HSE06@PBE run on SnGeSi2O8 [P1, no. 1], -3% (001) biaxial strain finished: computed direct band gap = 5.061 eV
DFT (PBE) run on HfSnO4 [Cmmm] finished: computed direct band gap = 2.362 eV
DFT (r2SCAN) run on SnHf2O6 [C2] finished: computed direct band gap = 4.230 eV
hybrid DFT (HSE06) run on GeSi3 [Pmc21, no. 26], +6.75% shear, axes [001] and [100] finished: computed direct band gap = 0.839 eV
rSCAN run on BN [F-43m] finished: computed direct band gap = 9.480 eV; vs measured: BN (hexagonal layered, P63/mmc): smallest direct gap 6.36 eV (film, 300 K, photocurrent excitation spectroscopy)
hybrid DFT (HSE06) run on LaBiTe3 [Cmcm, no. 63] (remark: doubtful: the step to a band edge, which was taken from another method's bands, may not hold here) finished: computed direct band gap = 0.679 eV
DFT (PBE) run on In2GaAl2P5 [Cm, no. 8] finished: computed direct band gap = 1.488 eV
DFT (r2SCAN) run on SnGe3Si2N8 [Pm, no. 6] finished: computed direct band gap = 2.788 eV
DFT (PBEsol) run on Ge2SeTe [Cm, no. 8], -2% (010) biaxial strain (remark: doubtful: the gap is so narrow that the bands may be crossed or inverted) finished: computed direct band gap = 0.309 eV
WC run on marcasite-type FeSe2 [Pnnm] finished: computed direct band gap = 0.919 eV
DFT (PBE) run on MgZn3O4 [Cm, no. 8], +1% axial strain along [001] at fixed cross-section finished: computed direct band gap = 1.391 eV; vs measured: MgZn3O4 (alloy, P63mc): band gap 3.83 eV (film, optical absorption)
DFT (PBE) run on sulvanite-type copper tantalum telluride finished: computed direct band gap = 1.598 eV
GW (G0W0 from PBE) run on cubic BTO, relaxed from Pmmm finished: computed direct band gap = 3.161 eV; vs measured: band gap 3.41 eV (thermal gap from high-temperature equilibrium conductivity (above 600 C), conductivity minimum vs PO2)
MS2 run on Cu3TaSe2S2 [Cmm2, no. 35] finished: computed direct band gap = 2.218 eV
HSEsol run on KBiGe2O6 [I-42m, no. 121], in the KBiHf2O6 lattice finished: computed direct band gap = 1.106 eV
DFT (LDA) run on ScSbSe2Te [R3m, no. 160] finished: computed direct band gap = 0.610 eV
HSE06+SOC run on Al2AsSb [P3m1, no. 156] finished: computed direct band gap = 0.727 eV
PBE0 run on GeSiO4 [Cmmm, no. 65], uniaxial strain ε = +2% along [100] finished: computed direct band gap = 5.570 eV
PBE0 run on Ca2BiTaO6 [Pmm2, no. 25] finished: computed direct band gap = 3.719 eV
PBE0 run on CdZn4S5 [R3m, no. 160] finished: computed direct band gap = 3.294 eV; vs measured: CdZn4S5 (alloy, F-43m): band gap 3.25 eV (film, 190 nm, optical absorption)
rev-vdW-DF2 run on zirconium germanate [P-4m2, no. 115] finished: computed direct band gap = 0.996 eV
PBEsol0 run on Sr2TiPbO6 [P4/mmm, no. 123] finished: computed direct band gap = 3.091 eV
DFT (PBEsol) run on Rb2PtI6 [Fm-3m], -1.5% biaxial strain in the (001) plane (remark: doubtful: the gap is so narrow that the bands may be crossed or inverted) finished: computed direct band gap = 0.136 eV; vs measured: unstrained Rb2PtI6 (Fm-3m): optical gap 1.33 eV (powder)
HSE03 run on InGaO3 [Cm, no. 8], -3.6% axial strain along [010] at fixed cross-section finished: computed direct band gap = 2.787 eV; vs measured: unstrained InGaO3 (β-Ga2O3 type, C2/m): band gap 3.3 eV (approximate)